Simulation summary

We ran r²SCAN+rVV10 on orthorhombic Ge3MoN4 (Pmc21, orthorhombic) and found that its atomic volume is 12.3 A^3/atom. We ran r²SCAN+U on calcite-type vanadium borate (R-3c, rhombohedral) and found that its atomic volume is 9.0 A^3/atom. When VBO3 (R-3c) is measured, the volume is 8.64 Å³/atom (diffraction). We ran r²SCAN+rVV10 on rhombohedral AgTe2Y (R-3m, rhombohedral) (no spin) and found that its atomic volume is 28.8 A^3/atom. We ran r²SCAN+U on triclinic MgO25Ti14 (P1, triclinic) and found that its atomic volume is 11.8 A^3/atom. We ran r²SCAN on tetragonal Be8Fe4Zr (I4/mmm, tetragonal) and found that its atomic volume is 10.0 A^3/atom. When orthorhombic Ni4SiSr (Pnma, orthorhombic) is calculated with r²SCAN, the atomic volume is 14.8 A^3/atom. We ran r²SCAN+rVV10 on TaVSbTe6 (P1) and found that its atomic volume is 29.5 A^3/atom. We ran r²SCAN on orthorhombic HfSn3 (Pmma, orthorhombic) and found that its atomic volume is 25.8 A^3/atom.